Q: What does TM give for ideal β-cristobalite GaPO4?
A: The mean atomic volume is 18.9 Å3/atom.
Experimentally, GaPO4 (P3121) has a volume of 12.74 Å³/atom (293 K, diffraction).

Q: What does rVV10 give for orthorhombic VCr3B2 in Fmm2?
A: The mean atomic volume is 9.7 Å3/atom.

Task: estimate the PET-MAD-S 1.6 (machine-learned potential) result for tetragonal HfZr4Ag in P4/mmm.
Answer: wavenumber of the lowest-lying optical phonon at the Brillouin zone centre (negative if imaginary) 64.89 cm-1

Task: estimate the HSE06 hybrid DFT result for tetragonal BaIn4GeSi2 in P4/mmm.
Answer: ΔHf -0.02 eV per atom

Q: What does DFT (PBEsol) give for cubic TiPdAuIn in F-43m (remark: without LO-TO splitting)?
A: The top zone-centre optical mode is 172 cm-1.

Task: estimate the r2SCAN meta-GGA result for monoclinic Sb4Al4P3As5 in Cm.
Answer: mean atomic volume 26.6 Å3/atom

Task: estimate the r2SCAN meta-GGA result for rhombohedral Cu3S2 in R32 (with the lattice vectors of Pd3S2).
Answer: average nearest-neighbor distance ⟨dNN⟩ 2.398 Å and average distance from the Cu site to its 8 nearest neighbors 2.619 Å

Task: estimate the HISS+SOC result for cubic Ba2GaSbO6 in Fm-3m.
Answer: theoretical Eg (direct) 3.564 eV, Hill-averaged shear modulus GH 96.37 GPa, Young's modulus (Voigt–Reuss–Hill average) 244.6 GPa, elastic stiffness constant C11 253.6 GPa, elastic stiffness constant C12 138.0 GPa and elastic stiffness constant C44 135.8 GPa

Q: What does r2SCAN meta-GGA give for monoclinic Mg2LiAlSe4 in Cm?
A: The ΔHf is -1.33 eV per atom.

Q: What does r2SCAN meta-GGA give for monoclinic GeSn4C in Cm?
A: The DOS near EF (about ±0.2 eV) is 0.124 states/eV per atom.

Task: estimate the SevenNet-0 (machine-learned potential) result for Cu2HgO3 in R-3m.
Answer: wavenumber of the lowest-lying optical phonon at the Brillouin zone centre (negative if imaginary) -154.9 cm-1

Task: estimate the r2SCAN meta-GGA result for tetragonal Ir2InPb in P4/mmm (with the lattice vectors of Ir2InGa) (remark: without LO-TO splitting).
Answer: top zone-centre optical mode 236 cm-1

Task: estimate the r2SCAN meta-GGA result for tetragonal K5RbOTe2 in I4mm.
Answer: theoretical electronic band gap 1.80 eV

Q: What does HSE06 hybrid DFT give for rhombohedral In3Al2P2As3 in R3m (biaxially strained by -1% in the (0001) plane)?
A: The mean atomic volume is 24.7 Å3/atom.

Q: What does DFT-LDA give for cubic Ba2AlTaO6 in Fm-3m (remark: doubtful: it includes the strain energy of another functional's geometry)?
A: The ΔHf is -3.47 eV per atom.

Task: estimate the DFT (PBEsol) result for tetragonal Ta2NbMo3 in P4/mmm.
Answer: ΔHf -0.17 eV per atom

Task: estimate the GFN1-xTB (tight binding) result for tetragonal B2PAs in P-4m2 (under 8 GPa pressure).
Answer: mean atomic volume 12.0 Å3/atom

Q: What does r²SCAN+D3(BJ) give for Al2NP in R3m (-3.6% biaxial strain in the (0001) plane, other dimensions held)?
A: The strain energy is 36.48 meV atom⁻¹ and the mean in-plane stress σ∥ (positive = tensile) is -11.22 GPa.

Task: estimate the r2SCAN meta-GGA result for rhombohedral HgGa4P4S in R3m (remark: without LO-TO splitting).
Answer: top zone-centre optical mode 387 cm-1

Q: What does r2SCAN meta-GGA give for SrRhZn in P-6m2?
A: The ΔHf is -0.37 eV per atom.

Q: What does r2SCAN meta-GGA give for cubic Rb2PdF6 in Fm-3m?
A: The theoretical electronic band gap is 2.71 eV.

Q: What does r2SCAN meta-GGA give for cubic NaCaAlH6 in F-43m (with the lattice vectors of NaSrAlH6) (remark: without LO-TO splitting)?
A: The top zone-centre optical mode is 1568 cm-1.

Task: estimate the HSE03 result for CuF2 in Cmce.
Answer: highest spin magnetic moment among all atomic sites 0.839 μB
As measured, CuF2 (monoclinic distorted rutile, P21/c) has an ordered moment of 0.75 μB (for Cu, neutron powder diffraction).

Q: What does TASK give for orthorhombic MgSe2 in Pnnm?
A: The theoretical Eg (direct) is 2.140 eV.